formula & symmetry & system & functional & remark & result & experiment \\
\hline
AuScSe2 & P3m1 & on the lattice of AgScSe2 & GGA-PBEsol & - & CBM effective mass 0.15 m_0 & - \\
orthorhombic TaAu$_5$ & Cmmm & - & HSE & - & elastic-constant Debye temperature T$_D$ 174.9 K & - \\
trigonal Hf$_2$CoCu$_3$Al$_2$ & P3m1 & -1.6% [11$\bar{2}$0] uniaxial strain & HSE & - & density of states within about 0.2 eV of the Fermi energy 0.399 states/eV per atom; elastic strain energy 2.103 meV/atom; σ$_{uniaxial}$ (tensile > 0) -3.031 GPa & - \\
monoclinic Ta$_2$Nb$_9$ & C2/m & +4.5% [001] uniaxial strain & DFT-LDA & - & calculated electronic band gap 0.00 eV & - \\
tetragonal SrCu$_3$O$_4$ & P4/mmm & - & GGA-PBEsol & - & density of states within about 0.2 eV of the Fermi energy 0.333 states/eV per atom; maximum local spin moment 0.340 μ_B & - \\
CuAu-type In$_{0.5}$Ga$_{0.5}$P & - & - & GGA-PBEsol & - & calculated direct band gap 0.905 eV & In0.5Ga0.5P (alloy, F-43m): band gap 1.9 eV (298 K, direct, random alloy (disordered Ga/In)) \\
monoclinic PbGeBr$_4$ & P2/m & - & DFT-LDA & - & atomic volume 29.6 A^3/atom & - \\
orthorhombic W$_3$Nb & Cmcm & with the lattice vectors of Ta$_3$Nb & GGA-PBEsol & - & calculated electronic band gap 0.00 eV & - \\
hexagonal Ru$_6$BSi$_2$ & P$\bar{6}$2m & - & HSE & - & E$_{form}$ -0.34 eV/atom & - \\
LaIn2BiSe4 & P2/m & -1.2% biaxial strain in the (010) plane & r²SCAN & - & maximum first-shell bond length around indium 3.253 Å; lattice strain perpendicular to the (010) planes 0.840 % & - \\
orthorhombic Pb$_3$SeTe$_2$ & Cmmm & under 2 GPa & r²SCAN & - & atomic volume 29.0 A^3/atom & - \\
cubic V$_3$Ni & Pm$\bar{3}$n & (001) in-plane biaxial strain of +1.2% & r²SCAN & - & ρ 6.911 g cm⁻³; average distance from each atom to its closest neighbor 2.394 Å; shortest bond length from V to its first coordination sphere 2.304 Å; maximum first-shell bond length around vanadium 2.869 Å; lattice strain perpendicular to the (001) planes -0.720 % & - \\
Ni8Ge & I4/mmm & - & SevenNet-l3i5 (machine-learned potential) & - & E$_{form}$ -0.12 eV/atom & - \\
rhombohedral ordered RuSi$_{0.75}$Ge$_{0.25}$ & R3 & -2.4% [1$\bar{1}$00] uniaxial strain & r²SCAN & - & atomic volume 13.2 A^3/atom & - \\
cubic Ag$_2$HfSO$_6$ & Fm$\bar{3}$m & - & GGA-PBEsol & doubtful: two programs disagree under PBEsol & E$_{form}$ -1.27 eV/atom & - \\
In3GaP3Sb & Cm & - & GGA-PBEsol & without LO-TO splitting & top zone-centre optical mode 338 1/cm & - \\
monoclinic HfV$_2$Se$_6$ & C2/m & - & DFT-LDA & - & calculated electronic band gap 0.00 eV & - \\
monoclinic CdSnSTe & Cm & under 1.5 GPa & r²SCAN & - & atomic volume 25.7 A^3/atom & - \\
rhombohedral CsCrTe$_2$ & R3m & (0001) in-plane biaxial strain of -1% & MACE-MPA-0 (machine-learned potential) & - & atomic volume 33.1 A^3/atom & - \\
Pt2GeSn & Fdd2 & - & HSE & - & density of states within about 0.4 eV of the Fermi energy 0.311 states/eV per atom & - \\
orthorhombic Ti$_4$SnN$_2$ & Cmcm & - & r²SCAN & - & E$_{form}$ -1.25 eV/atom & - \\
monoclinic Pd$_4$AuIn & C2/m & - & GGA-PBEsol & - & lowest ω$_{opt}$(Γ) (< 0 if imaginary) 98.89 1/cm & - \\
monoclinic SrO$_6$Br$_2$ & C2/c & - & r²SCAN & - & polycrystalline transverse sound velocity 2.216 km s⁻¹; elastic-constant Debye temperature T$_D$ 288.0 K & - \\
β-PbO & Pbcm & -1.6% [001] uniaxial strain & r2SCAN+D3(BJ) & - & atomic volume 19.3 A^3/atom & unstrained PbO (Pbcm): volume 19.30 Å³/atom (diffraction) \\